Crystal  Space group  Case  Method  Remark  Result  measured
B1 AgCl  -  -  optB88-vdW  -  elastic stiffness c33 68.7 GPa; elastic stiffness c44 5.4 GPa; elastic stiffness c66 5.4 GPa  C44 = 6.16 GPa (rock-salt, single crystal, 300 K)
rocksalt SrSe  Fm-3m, no. 225  cell and ions relaxed in r2SCAN+rVV10  r2SCAN+rVV10 with independent particles and G0W0's gap, at 589 nm  -  index of refraction (n) 2.13; birefringence 0.000  refractive index = 2.22 (at 589 nm)
D-type Er2S3  -  -  optB86b-vdW  -  mean atomic volume 23 A^3/atom  volume = 22.95 Å³/atom (diffraction)
tetragonal Mo5Si3  I4/mcm, no. 140  -  r2SCAN+D3  -  lattice parameter along the a axis 9.600 angstrom; c 4.870 angstrom  a = 9.642, c = 4.909 Å
spinel Ni3S4  -  -  LAK  -  formation enthalpy -0.5 eV/atom  formation enthalpy = -301.2 kJ/mol, or -0.446 eV/atom (298 K)
EuMnO3  Pnma  -  BLYP  -  formation enthalpy -2.5 eV/atom  -
CdSiP2  I-42d  -  AM05  -  lattice parameter along the a axis 5.644 angstrom; c 10.531 angstrom  a = 5.678, c = 10.431 Å (chalcopyrite, 298 K)
rocksalt NaF  Fm-3m, no. 225  r2SCAN-D4 optimized structure  r2SCAN  of the electrons alone, at long wavelengths  index of refraction (n) 1.35; birefringence 0.000  refractive index = 1.326 (single crystal, visible)
orthorhombic ThBa3Se7  Imm2, no. 44  -  HSE06  -  formation enthalpy -1.9 eV/atom  -
ZrIrSn  P-62c  -  RPBE  -  formation enthalpy -0.7 eV/atom  -
Fe2MnSi  Fm-3m  -  optB86b-vdW  in its own antiferromagnetic order  net magnetic moment μ 0.0 μ_B/atom  saturation moment per atom = 0.625 μB (isothermal magnetization at 100 K)
monoclinic K2Si2O5  Cc, no. 9  -  revPBE+D3  -  calculated band gap 4.7 eV  -